First-principles data

With HISS+SOC, we obtain for the W-Pt-Cu compound WPtCu (P4/nmm) ((110)-plane biaxial strain: -1%) a volume of 14.0 Å³ per atom.

With rSCAN, we obtain for antiperovskite Ca3SnO (Pm-3m) (+1.5% biaxial strain in the (111) plane, other dimensions held) an energy relative to the unstrained cell of 4.849 meV/atom and a mean in-plane stress, positive in tension of 2.111 GPa.

Calculations on potassium silver telluride (KAgTe) (P4/nmm) with DFT-HSE06 yield a density of 4.905 g/cm³, a mean distance to the nearest neighbour of 3.144 Å, a lattice constant a of 4.828 Å, a lattice constant c of 7.975 Å and a mean distance from the K site to its 9 nearest neighbours of 3.570 Å.

Calculations on TaTi2Co9 (P-3m1) with MACE-MPA-0 (machine-learned potential) yield a shear modulus (Hill average) of 87.96 GPa, a Young's modulus (Hill average) of 230.5 GPa, a highest zone-centre vibration of the computed cell of 280.0 cm⁻¹, a Poisson's ratio (Hill average) of 0.310, a longitudinal speed of sound in a polycrystal of 5.829 km/s and a transverse speed of sound in a polycrystal of 3.057 km/s.

Calculations on aluminum nickel phosphide (AlNiP) (P63/mmc) (in the unit cell of MgNiP) with LDA (VWN) yield a density of states within about 0.2 eV of the Fermi level of 0.520 states/eV per atom and a largest spin moment on one atom of 0.000 μB.

Calculations on Zn3PI3 (Pm) with DFT-PBEsol yield a static dielectric constant of 9.3.

With DFT-r2SCAN, we obtain for titanium molybdenum antimonide (TiMoSb) (I4mm) a volume of 17.4 Å³ per atom.

Calculations on ZrSi2C3 (Imm2) (on the lattice of TiSi2C3) with DFT-HSE06 yield a theoretical band gap of 1.03 eV.

Calculations on Ru3As7P5 (P1) with SevenNet-l3i5 (machine-learned potential) yield a transverse speed of sound in a polycrystal of 2.593 km/s and an elastic Debye temperature of 332.2 K.

Calculations on lanthanum tin oxide (La3SnO) (Pm-3m) ((001)-plane biaxial strain: +0.8%) with DFT (LDA) (remark: without LO-TO splitting) yield a highest zone-center phonon of 383 cm⁻¹.

When ScCu2Ga (Fm-3m) is measured, the volume is 14.59 Å³/atom (diffraction). With DFT-PBEsol, we obtain for the Sc-Cu-Ga compound ScCu2Ga (P4/mmm) a volume of 14.8 Å³ per atom.

With DFT-r2SCAN, we obtain for Ba2MgCdZn2Se6 (C2/m) (+1.6% biaxial strain in the (010) plane) a static dielectric constant of 15.9.

With r2SCAN+rVV10, we obtain for the Fe-Ga compound Fe4Ga3 (I4/mmm) (in the unit cell of Fe4Al3) a magnetic moment of 1.39 μB per atom.

Calculations on CdZn3SiO6 (R3m) with DFT-HSE06 yield a volume of 11.4 Å³ per atom.

With MACE-MPA-0 (machine-learned potential), we obtain for Sc2SeP (P63/mmc) an elastic constant C44 of 67.57 GPa, a Poisson's ratio (Hill average) of 0.211, a longitudinal speed of sound in a polycrystal of 6.240 km/s, a transverse speed of sound in a polycrystal of 3.778 km/s and an elastic Debye temperature of 460.0 K.

With DFT-PBEsol, we obtain for Cs2H2S (I4/mmm) (remark: doubtful: two programs disagree under PBEsol) a lowest optical phonon at the zone centre (negative if imaginary) of -106.3 cm⁻¹.

Calculations on V5Cr (Cmmm) with N12 yield a density of states within about 0.4 eV of the Fermi level of 1.432 states/eV per atom.

Calculations on Cu2SiO4 (I-42d) ((001)-plane biaxial strain: +1.6%) with DFT-r2SCAN (remark: without LO-TO splitting) yield a highest zone-center phonon of 903 cm⁻¹.

Experimentally, K4CdAs2 (R-3m) has a = 5.797, c = 27.724 Å (diffraction). With DFT-PBEsol, we obtain for potassium cadmium arsenide (K4CdAs2) (R-3m) a lattice constant a of 5.737 Å, a lattice constant c of 27.64 Å, a density of 2.647 g/cm³ and a mean distance to the nearest neighbour of 2.977 Å.

With vdW-DF-cx, we obtain for cadmium lead telluride (Cd6PbTe7) (R3m) (remark: doubtful: it includes the strain energy of another functional's geometry) a formation energy of -0.28 eV per atom.

Calculations on Li2CdI4 (P-42m) with DFT-HSE06 yield a density of 3.986 g/cm³, a mean distance to the nearest neighbour of 2.784 Å, a lattice constant a of 6.489 Å, a lattice constant c of 6.272 Å and a mean distance from the Li site to its 4 nearest neighbours of 2.778 Å.

Calculations on LaPd4Zn (Cmmm) (-4.5% biaxial strain in the (100) plane, other dimensions held) with TM yield a density of states within about 0.2 eV of the Fermi level of 0.368 states/eV per atom, an energy relative to the unstrained cell of 85.46 meV/atom and a mean in-plane stress, positive in tension of -18.83 GPa.

With HISS, we obtain for TiWPtAl3 (Amm2) (-1% uniaxial strain along [010]) a volume of 14.8 Å³ per atom.

With DFT-r2SCAN, we obtain for the Ti-Ga compound TiGa (P4/mmm) (remark: doubtful) a density of states within about 0.2 eV of the Fermi level of 0.752 states/eV per atom.

With MACE-MPA-0 (machine-learned potential), we obtain for hafnium niobium nitride (Hf3NbN4) (P-6m2) a shear modulus (Hill average) of 161.6 GPa, a Young's modulus (Hill average) of 408.8 GPa, an elastic constant C11 of 517.0 GPa, an elastic constant C12 of 172.3 GPa, an elastic constant C13 of 177.8 GPa and an elastic constant C33 of 523.9 GPa.

Calculations on Na2TlPS4 (I-42m) with DFT-PBEsol (remark: doubtful) yield an electron effective mass of 1.19 electron masses.

Calculations on Rb2Ga2Br5Cl (P1) with DFT-HSE06 (remark: doubtful: it includes the strain energy of another functional's geometry) yield an energy of mixing from RbGaCl3 and RbGaBr3 in the C2/m structure of -0.048 meV/atom.

With DFT-HSE06, we obtain for Mg2HfZn3 (P4/mmm) a volume of 17.9 Å³ per atom.

Calculations on the Ag-Al compound Ag4Al (Immm) (at 15 GPa) with DFT-r2SCAN (remark: without LO-TO splitting) yield a highest zone-center phonon of 272 cm⁻¹.

With TM, we obtain for NbZrCGe (P-6m2) a volume of 15.1 Å³ per atom.

Calculations on the Sc-Au-Cu-Ag compound Sc2Au2CuAg (I4/mmm) with r2SCAN+SOC yield a density of states within about 0.4 eV of the Fermi level of 0.335 states/eV per atom.

Calculations on SrLu2S2H4 (I4/mmm) (+0.5% strain applied along the [100] axis) with DFT-r2SCAN yield a theoretical band gap of 0.68 eV.